First-principles data

According to r²SCAN+D3(BJ), GaInZnTeS3 (P1, triclinic) has a V/N of 24.5 Å³/atom.

At the PBEsol level, Al2Fe3Mn (Cmmm, orthorhombic) shows a net spin moment of 0.26 μB per atom.

At the HSEsol level, GeCdSn2SbAs3 (Cm, monoclinic) shows a calculated band-gap energy of 0.00 eV.

At the PBEsol level, Sn2Ir2Zn (P-3m1, trigonal) (cell parameters taken from MgIr2Sn2) shows a density of states within about 0.2 eV of the Fermi energy of 0.484 states/eV per atom, an isotropically averaged Drude plasma energy of 5.141 eV, a Drude ħω_p (ab-plane component) of 5.620 eV, a free-carrier plasma energy in the c direction of 4.016 eV, a ⟨ρλ⟩ (orientational average) of 11.77 10⁻¹⁶ Ω m² and a (ρλ)_ab of 9.699 10⁻¹⁶ Ω m².

At the HSEsol level, GaMgCaSr (F-43m, cubic) shows a density of states within about 0.2 eV of the Fermi energy of 0.460 states/eV per atom, an average electron speed at the Fermi level of 6.974 10⁵ m/s, a G_H of 20.08 GPa, an E_VRH of 49.18 GPa, an elastic tensor component C11 of 43.53 GPa and an elastic tensor component C12 of 22.87 GPa.

According to WC, Ru3NbSi2 (P4/mmm, tetragonal) has a density of states within about 0.4 eV of the Fermi energy of 0.556 states/eV per atom.

At the PBEsol level, ordered AlP0.2As0.8 (I-4m2, tetragonal) shows a V/N of 22.3 Å³/atom.

At the B1WC level, HgZnTeSe (Cm, monoclinic) shows a calculated band-gap energy of 0.63 eV.

According to PBEsol, ordered In0.8Al0.2Sb (I-4m2, tetragonal) has a G_H of 21.81 GPa, an E_VRH of 56.20 GPa, an elastic tensor component C11 of 77.83 GPa, an elastic tensor component C12 of 21.40 GPa, an elastic tensor component C13 of 34.43 GPa and an elastic tensor component C33 of 62.50 GPa.

At the HSE06 level, LaLuIr4B4N2 (Cmmm) shows a calculated band-gap energy of 0.00 eV.

At the r²SCAN level, GaHg2AgS4 (I-42m, tetragonal) shows a conduction-band effective mass of 0.08 m₀.

Measurements on unstrained TiO2 (anatase, I41/amd) find a smallest direct gap of 3.98 eV (experiment quoted from earlier work). According to WC, TiO2 (Pna2_1, orthorhombic) (uniaxially strained by +2% along [010]) has a calculated minimum vertical band gap of 3.310 eV.

At the PBEsol level, Ni3Ta (Fmmm, orthorhombic) shows a density of states within about 0.4 eV of the Fermi energy of 0.440 states/eV per atom, a G_H of 105.8 GPa, an E_VRH of 277.6 GPa, a Poisson's ratio (Voigt–Reuss–Hill average) of 0.311, a longitudinal acoustic velocity (polycrystalline average) of 5.569 km/s and a shear sound speed (polycrystalline) of 2.915 km/s.

According to PBEsol, GaMn3 (Fm-3m, cubic) (remark: not the ground state; without LO-TO splitting) has a highest-frequency Γ mode without LO–TO splitting of 291 cm⁻¹.

According to PBEsol, TlFrI2 (R-3m, rhombohedral) has a static dielectric constant κ of 10.2.

In the lab, FeNiSb (C1_b half-Heusler, F-43m) shows a saturation moment per atom of 0.787 μB. According to HSE06, FeNiSb (P-62m) (remark: not the ground state) has a net spin moment of 1.00 μB per atom.